DFT results

- LaNiO₃ [No. 74], ε_biax = -1.5% in the (001) plane: PBEsol atomic volume 10.8 A^3/atom; vs experiment: unstrained LaNiO3 (R-3c): volume 11.25 Å³/atom (diffraction)
- Tl₂RuCl₂Br₄ [No. 12], ε_biax = -2.25% in the (010) plane: PBEsol atomic volume 26.4 A^3/atom
- Mg₂AlBiO₆ [No. 146], ε_biax = +1.6% in the (0001) plane: PBEsol atomic volume 10.9 A^3/atom
- LiNbO3-type ZnPbO₃: PBEsol atomic volume 12.2 A^3/atom
- Pt6AgAu [P4/mmm], +1.5% biaxial strain in the (001) plane: r2SCAN atomic volume 15.9 A^3/atom
- coesite (SiO2) [C2/c]: r2SCAN atomic volume 11.5 A^3/atom; vs experiment: volume 11.38 Å³/atom (diffraction)
- TiRhCoCd [No. 216]: HSE06 atomic volume 14.3 A^3/atom
- La₆GdSe₈ [No. 225]: r2SCAN atomic volume 29.9 A^3/atom
- Nb₂Hf₂C₃ [No. 160]: MACE-MPA-0 (machine-learned potential) atomic volume 13.3 A^3/atom
- NiIn₄ [No. 139]: PET-OMat-S (machine-learned potential) atomic volume 22.8 A^3/atom
- CaCo2Ga2 [I4/mmm]: HISS+SOC (remark: doubtful: it relaxed to a cell whose proportions differ from the given one's by over 8%) atomic volume 16.4 A^3/atom
- ZrAg₃S₄ [No. 215]: PET-OMat-S (machine-learned potential) atomic volume 28.8 A^3/atom
- Hf3Mo4N7 [C2/m]: MACE-MPA-0 (machine-learned potential) atomic volume 11.2 A^3/atom
- Sc3Ti5N8 [R-3m], +2% uniaxial strain along [1-100]: PBEsol atomic volume 10.0 A^3/atom
- Ba2Pd6GaAs [R-3m]: PBEsol atomic volume 21.3 A^3/atom
- ZnV₂O₄ [No. 141], ε_biax = +2% in the (100) plane: PBEsol atomic volume 10.5 A^3/atom; vs experiment: unstrained ZnV2O4 (Fd-3m): volume 10.62 Å³/atom (diffraction)
- YOBr [P4/nmm]: r²SCAN+D3(BJ) atomic volume 20.1 A^3/atom
- MgZn₄S₃Se₂ [No. 160]: HSE06 atomic volume 21.8 A^3/atom
- VWB4 [Pmmm], +2% uniaxial strain along [100]: HSE06 atomic volume 8.3 A^3/atom
- IrCoRhAl4 [Amm2], +2% biaxial strain in the (001) plane: BEEF-vdW atomic volume 14.9 A^3/atom
- Bi₂GeO₅ [No. 36], ε_biax = +1% in the (100) plane: PET-OMAD-S (machine-learned potential) atomic volume 14.6 A^3/atom; vs experiment: unstrained Bi2GeO5 (Cmc21): volume 14.46 Å³/atom (diffraction)
- A15 V₃Pt [No. 223], uniaxial [111] strain of -1%: MACE-MPA-0 (machine-learned potential) atomic volume 13.8 A^3/atom; vs experiment: unstrained V3Pt (Pm-3n): volume 13.89 Å³/atom (diffraction)
- C8H6N2O2Te4 [P-1]: rVV10 atomic volume 14.6 A^3/atom
- RhCo₇ [No. 187]: PBEsol atomic volume 10.9 A^3/atom
- CuNiV₂O₇ [No. 5]: PBE+U atomic volume 14.0 A^3/atom
- La₂Sb [No. 139]: r2SCAN atomic volume 33.0 A^3/atom; vs experiment: volume 32.32 Å³/atom (diffraction)
- CrPSiO [No. 26], all spins aligned parallel: PBEsol atomic volume 15.4 A^3/atom
- TiCo₅ [No. 216], ε_biax = +2.25% in the (001) plane: LDA atomic volume 11.2 A^3/atom
- PbCd2SeTe2 [P3m1], at 1 GPa: PET-OMAD-S (machine-learned potential) atomic volume 34.5 A^3/atom
- Li₂YScTe₄ [No. 74]: SevenNet-l3i5 (machine-learned potential) atomic volume 27.5 A^3/atom
- PbHfS₃ [No. 221]: r2SCAN atomic volume 24.1 A^3/atom; vs experiment: PbHfS3 (Pnma): volume 23.40 Å³/atom (diffraction)
- Sr3In2O4Te2 [R-3m], at 1.5 GPa: rVV10 atomic volume 20.3 A^3/atom